Computed values

Crystal	Space group	Case	experiment	Theory	Result
Cu5Co3Ru2	P-6m2, No. 187	+1% (10-10) biaxial strain	-	PBE	density of states within about 0.2 eV of the Fermi level 0.829 states/eV per atom; spin polarisation near the Fermi level -14.68 %; largest spin moment on one atom 1.451 μB; energy relative to the unstrained cell 1.748 meV/atom; mean in-plane stress, positive in tension 2.869 GPa
CoCr3As4	P2/m, No. 10	-	-	PBEsol	volume 15 Å³/atom
TiO2	Pca21	at 6 GPa	-	GFN1-xTB (tight binding)	enthalpy relative to the fluorite structure -404.0 meV/atom
3R-AlCuO2	-	+0.8% (0001) biaxial strain	unstrained AlCuO2 (R-3m): static permittivity 5.5 (single crystal, along c, polarized infrared reflectance)	PBEsol	static permittivity 10
BiPb2AsO6	P4/mmm, No. 123	-	-	PBE	lowest optical phonon at the zone centre (negative if imaginary) -308.6 cm⁻¹
Pb2ZrNbO6	Pmm2	-	-	PBE	energy of formation -2.2 eV/atom
rock-salt LaP	Fm-3m	-	-	PBE	longitudinal speed of sound in a polycrystal 5.174 km/s; transverse speed of sound in a polycrystal 3.018 km/s; elastic Debye temperature 328.8 K
LaAs3O8	Cm	-	-	PBEsol	mean electron mass 1.35 m_e